Computed values

SnGe8Si3 (space group Cm)
functional: HSEsol
calculated max. energy gap near EF: 0.632 eV
calculated gap between the highest occupied and lowest unoccupied levels: 0.632 eV

rutile titania, Se_O, 1 in 32
functional: GW (G0W0 from r2SCAN)
calculated max. energy gap near EF: 2.825 eV
calculated gap between the highest occupied and lowest unoccupied levels: 2.825 eV
measured: undoped TiO2 (P42/mnm): band gap = 2.98 eV (powder, diffuse reflectance)

MgCd2Zn2O5 (space group I-4m2), Li_i×, 50-atom cell
functional: PBEsol
calculated max. energy gap near EF: 0.440 eV
calculated gap between the highest occupied and lowest unoccupied levels: 0.000 eV

MgMoF5 (space group C2/c)
functional: r2SCAN-L
remark: not the ground state
calculated max. energy gap near EF: 1.680 eV
calculated gap between the highest occupied and lowest unoccupied levels: 1.680 eV

LiCa2AgCl6 (space group R3), Ag_i×, 30-atom cell
functional: TASK
calculated max. energy gap near EF: 3.223 eV
calculated gap between the highest occupied and lowest unoccupied levels: 0.826 eV

ordered Mg0.25Zn0.75S (space group P3m1)
functional: DD-r2SCANH
calculated max. energy gap near EF: 4.188 eV
calculated gap between the highest occupied and lowest unoccupied levels: 4.188 eV
measured: Mg0.25Zn0.75S (alloy, P63mc): band gap = 3.95 eV (film, 300 K, optical transmission)

Rb2NiCl5 (space group I4mm), Ba_Rb, 1 in 8
functional: HSE06
calculated max. energy gap near EF: 0.940 eV
calculated gap between the highest occupied and lowest unoccupied levels: 0.228 eV
total spin magnetic moment of the cell: 5 Bohr magnetons
largest local magnetic moment (spin contribution): 1.483 Bohr magnetons

CaLaAsSe (space group R3m), neutral La-on-Ca antisite, 28-atom cell
functional: HSE06
calculated max. energy gap near EF: 1.132 eV
calculated gap between the highest occupied and lowest unoccupied levels: 0.000 eV

Na5CuO2Te (space group P4/mmm), Cu_i×, 36-atom cell
functional: PBEsol
calculated max. energy gap near EF: 1.186 eV
calculated gap between the highest occupied and lowest unoccupied levels: 0.033 eV

chalcopyrite silver aluminum diselenide, Zr_Al, 1 in 10
functional: HSE06
calculated max. energy gap near EF: 1.555 eV
calculated gap between the highest occupied and lowest unoccupied levels: 0.742 eV
total spin magnetic moment of the cell: 1 Bohr magnetons
largest local magnetic moment (spin contribution): 0.618 Bohr magnetons
measured: undoped AgAlSe2 (I-42d): band gap = 2.55 eV

H2ZnSO5 (space group C2/c)
functional: mBEEF
calculated max. energy gap near EF: 5.441 eV
calculated gap between the highest occupied and lowest unoccupied levels: 5.441 eV

CsC (space group P31m), Va_Cs× (site 1 of 2), 36-atom cell
functional: HSE06
calculated max. energy gap near EF: 3.760 eV
total spin magnetic moment of the cell: 1 Bohr magnetons
largest local magnetic moment (spin contribution): 0.049 Bohr magnetons

ordered W0.5Mo0.5S2, vanadium substitutional on Mo in a sheet, 1 in 6
functional: GFN1-xTB (tight binding)
calculated max. energy gap near EF: 0.984 eV
calculated gap between the highest occupied and lowest unoccupied levels: 0.000 eV

Cu2HgSiSe2Te2 (space group Fmm2), Sb_Hg, 1 in 4
functional: HSE06
calculated max. energy gap near EF: 0.547 eV
calculated gap between the highest occupied and lowest unoccupied levels: 0.000 eV

LiHAlPO5 (space group P-1), Va_Al× (site 2 of 2), 36-atom cell
functional: HSE06
remark: doubtful: the run may have ended in a false, metastable or unconverged electronic or spin state
calculated max. energy gap near EF: 5.803 eV
calculated gap between the highest occupied and lowest unoccupied levels: 0.000 eV

zinc aluminate spinel, Se_Al, 1 in 16
functional: M05-2X
remark: doubtful: the run may have ended in a false, metastable or unconverged electronic or spin state
calculated max. energy gap near EF: 3.339 eV
calculated gap between the highest occupied and lowest unoccupied levels: 0.000 eV

Al4CN2O (space group I-42m)
functional: AM05
calculated max. energy gap near EF: 1.877 eV
calculated gap between the highest occupied and lowest unoccupied levels: 1.877 eV

calcium carbonate-IIIb, Va_C× (site 2 of 2), 40-atom cell
functional: r2SCAN
calculated max. energy gap near EF: 3.717 eV
calculated gap between the highest occupied and lowest unoccupied levels: 3.717 eV

ScPbIO6 (space group P312), Va_O×, 27-atom cell
functional: HSE06
calculated max. energy gap near EF: 3.103 eV
calculated gap between the highest occupied and lowest unoccupied levels: 3.103 eV

HP2-SiS2 (space group P21/c)
functional: HSE06
calculated max. energy gap near EF: 3.860 eV
calculated gap between the highest occupied and lowest unoccupied levels: 3.860 eV

Sr2ZnO3 (space group Pnma), P_O (site 1 of 3), 1 in 24
functional: PBEsol
calculated max. energy gap near EF: 1.653 eV
calculated gap between the highest occupied and lowest unoccupied levels: 0.078 eV

tetragonal scheelite bismuth orthovanadate, Ag_Bi, 1 in 4
functional: HSE06
calculated max. energy gap near EF: 2.272 eV
calculated gap between the highest occupied and lowest unoccupied levels: 1.114 eV

NaAl23N24 (space group R3)
functional: HSE06
calculated max. energy gap near EF: 3.702 eV
calculated gap between the highest occupied and lowest unoccupied levels: 0.184 eV
largest local magnetic moment (spin contribution): 0.475 Bohr magnetons

RbAg3Te2 (space group P-1), Mn_Ag (next to 7 Ag and 3 Te), 1 in 18
functional: HISS
calculated max. energy gap near EF: 0.617 eV
calculated gap between the highest occupied and lowest unoccupied levels: 0.223 eV
total spin magnetic moment of the cell: 4 Bohr magnetons
largest local magnetic moment (spin contribution): 4.462 Bohr magnetons